DFT results

r²SCAN run on roquesite (InCuS2) finished: V/N = 21.2 Å3/atom [measured: volume = 21.20 Å³/atom (diffraction)]
r2SCAN+rVV10 run on rhombohedral MgB2N2 in R-3m, #166 finished: computed band gap = 2.33 eV
r²SCAN run on tetragonal CaSi2 finished: E_f = -0.41 eV atom⁻¹ [measured: CaSi2 (6-layer polytype, R-3m): formation enthalpy = -113.4 kJ/mol (powder, 298 K, Knudsen effusion mass spectrometry and microbalance)]
HSE06+D3 run on trigonal Ta2CS2 in P3m1, #156 finished: V/N = 14.8 Å3/atom
r2SCAN+rVV10 run on tetragonal V2O5 in P4, #75 finished: calculated density = 3.56 g/cm^3, formation energy ΔEcp relative to the most competing phases = 9 meV atom⁻¹, cohesive energy of the solid = 5.94 eV atom⁻¹ [measured: V2O5 (Pmmn): cohesive energy = 5.68 eV per atom (atomization enthalpy at 298 K, from measured heats, thermochemical cycle); V2O5 (shcherbinaite, Pmmn): density = 3.36 g/cm³ (synthetic)]
r2SCANh run on monoclinic AlFePrNaO6 in P2_1/m, #11 finished: V/N = 10.2 Å3/atom
HSE06 with spin-orbit coupling where it matters, at 300 K run on NaLi2In3Se3S3 in Cm finished: HSE06 electron DOS mass = 0.86 m_0
PBE0 run on orthorhombic Ga2SrO4 in Pmmn, #59 finished: E_f = -2.27 eV atom⁻¹
PBE0 run on YAlF6 in Fm-3m finished: V/N = 15.7 Å3/atom
r2SCAN+rVV10 run on orthorhombic ZnGeAs2 in Pbam, #55 finished: magnetic moment per atom = 0.00 μB per atom
evGW0 from r2SCAN run on orthorhombic Be2PN3 in Cmc2_1, #36 finished: smallest direct gap from eigenvalue self-consistent GW0 = 7.51 eV
r²SCAN run on rock-salt ScS in Fm-3m, #225 finished: calculated density = 3.62 g/cm^3, formation energy ΔEcp relative to the most competing phases = 16 meV atom⁻¹, cohesive energy of the solid = 5.60 eV atom⁻¹, electronic DOS g(EF) = 0.51 per eV per atom [measured: density = 3.59 g/cm³ (pycnometry)]